Simulation summary

Compound; Space group; Case; observed; Method; Remark; Result
D022 NbAl3; I4/mmm; -; -; optB86b-vdW; -; heat of formation -0.42 eV atom⁻¹
hcp Y; P6_3/mmc; -; -; r2SCAN+D4; -; site-resolved spin magnetic moment of Y 0.41 Bohr magnetons
Sc2Co; I4/mcm; -; volume 19.04 Å³/atom (diffraction); DFT-PBE; -; average volume per atom 18.6 Å³ per atom
ZrMo2 Laves phase; -; -; a = 7.581 Å (MgCu2 type); revPBE+D3; -; unit-cell parameter a 7.498 Å
h-YMnO3; P6_3cm; -; ordered moment 2.9 μB (hexagonal, for Mn, 30 K, neutron powder diffraction); LAK; -; site-resolved spin magnetic moment of Mn 3.25 Bohr magnetons
antifluorite Be2C; -; -; -; DFT-r2SCAN; -; incompressibility 204 GPa
YTe3; Cmcm; -; Debye temperature 183.8 K (single crystal, calorimetric, relaxation calorimetry); PBE+D3; -; "longitudinal wave velocity v_l 3.53 km s⁻¹; transverse sound velocity 1.98 km s⁻¹; Debye temperature 206 K"
Cs2ZnGe3S8; P2_1/c; -; Cs2ZnGe3S8 (phase not stated): band gap 3.32 eV; MS2; it relaxed far from the starting structure; calculated E_g 2.72 eV
rock-salt BaO; Fm-3m; on the r2SCAN structure; cohesive energy 983 kJ/mol (298 K, standard enthalpy of atomisation); RPA; -; crystal cohesive energy 4.93 eV atom⁻¹
cotunnite-type PbBr2; Pnma; on the r2SCAN+rVV10 structure; band gap 4.1 eV (8 K, two-photon excitation spectroscopy); evGW0; -; calculated direct band gap 4.92 eV
C14 ScFe2; P63/mmc; -; -; r2SCANh; -; "site-resolved spin magnetic moment of Sc 0.83 Bohr magnetons; site-resolved spin magnetic moment of Fe 2.86 Bohr magnetons"
skutterudite CoAs3; Im-3; -; -; r2SCANh; -; "G (polycrystalline average) 103 GPa; aggregate Young's modulus 243 GPa; aggregate Poisson's ratio 0.181; C11 282 GPa; C12 49.2 GPa; C13 49.2 GPa"
NbIr; P4/mmm; -; Young's modulus 268 GPa (L1_0); vdW-DF2; -; "G (polycrystalline average) 85.9 GPa; aggregate Young's modulus 227 GPa; aggregate Poisson's ratio 0.325; C11 360 GPa; C12 119 GPa; C13 157 GPa"
Nd3Ni13B2; P6/mmm; -; Debye temperature 285.9 K (calorimetric); r2SCAN+rVV10; -; "longitudinal wave velocity v_l 5.56 km s⁻¹; transverse sound velocity 2.98 km s⁻¹; Debye temperature 423 K"
BaTm2CuO5; Pnma; -; -; r2SCAN+rVV10; "in its own antiferromagnetic order; 4f moments left out"; net magnetization 0.00 μB per atom
rock-salt LiBr; Fm-3m; -; C44 19.1 GPa (single crystal, 298 K); PBE+D3; -; "C33 57.4 GPa; C44 22.1 GPa; C66 22.1 GPa"